Calculated properties

Within PBEsol, a (110)-oriented surface of TiTa2 (space group #139) (7.0 Å film) is found to have a theoretical band gap of 0.00 eV.
WP2 (space group Cmc21) was studied in r2SCAN, where its lattice constant a equals 3.180 Å, its lattice constant b equals 11.18 Å and its lattice constant c equals 4.994 Å. As measured, it has a = 3.164, c = 4.98 Å (orthorhombic Cmc2_1, powder X-ray diffraction, on the paper's own axes).
Within PBEsol, a neutral interstitial fluorine atom (F(i)) in Ga4AlP4As (space group #82) (30-atom cell, from the pure elements) is found to have a formation energy of -1.20 eV.
Selenium at the bromine position (SeBr) (next to 2 Ca and 1 Mn) in a sheet of Ca2MnBr6 (1 in 18) was studied in HSE06, where its theoretical widest gap near the Fermi level equals 2.672 eV, its theoretical gap between filled and empty levels equals 1.561 eV, its net spin moment of the cell equals 14 μB and its largest spin moment on one atom equals 4.584 μB.
Within HSE06, a (0001)-oriented surface of Pt3Sn (space group #194) (4.6 Å film) is found to have a theoretical band gap of 0.00 eV.
Within MACE-MPA-0 (machine-learned potential), a (100)-oriented surface of ordered Hg0.6Zn0.4Te (space group #119) (8.9 Å film) is found to have a surface energy of 0.12 J/m².
Within r2SCAN, a (111)-oriented surface of Ni6In2C (space group #225) (8.6 Å film) is found to have a work function of 4.85 eV.
Within r2SCAN, SrAuAs (space group #194) is found to have a volume of 24.8 Å³ per atom.
Within SevenNet-l3i5 (machine-learned potential), Mg2GeSi2O8 (space group #12) is found to have a shear modulus (Hill average) of 69.83 GPa, a Young's modulus (Hill average) of 172.1 GPa, a highest zone-centre vibration of the computed cell of 1005 cm⁻¹, a Poisson's ratio (Hill average) of 0.232, a longitudinal speed of sound in a polycrystal of 7.457 km/s and a transverse speed of sound in a polycrystal of 4.403 km/s.
A (110)-oriented surface of Nb2WCrC2 (space group #99) (11.1 Å film) was studied in BLYP (remark: doubtful: it includes the strain energy of another functional's geometry), where its surface energy equals 1.70 J/m².
Within r²SCAN+SOC, a (10-10)-oriented surface of TiNb2C (space group #194) (8.0 Å film) is found to have a work function of 3.40 eV.
The (100) surface of ZrZn2Sb (space group I-4m2) (7.9 Å film) was studied in r2SCAN, where its density of states within about 0.2 eV of the Fermi level equals 0.515 states/eV per atom.
Within SOGGA, V5Pd (space group C2/m) is found to have a density of states within about 0.4 eV of the Fermi level of 1.053 states/eV per atom.
Zirconium at the tantalum position (ZrTa) in TaB (space group #63) (1 in 14) was studied in optB88-vdW (remark: doubtful: it includes the strain energy of another functional's geometry), where its substitution energy equals 0.25 eV.
Within HSE06, neutral titanium on the tantalum site (TiTa) (next to 5 Si, 6 Ta and 4 Ti) in Ti5Ta5Si6 (space group #38) (32-atom cell, from the pure elements) (remark: doubtful: it includes the strain energy of another functional's geometry) is found to have a formation energy of -0.18 eV.
MgY3Sc3Se8 (space group #166) was studied in BEEF-vdW, where its density of states within about 0.4 eV of the Fermi level equals 0.331 states/eV per atom.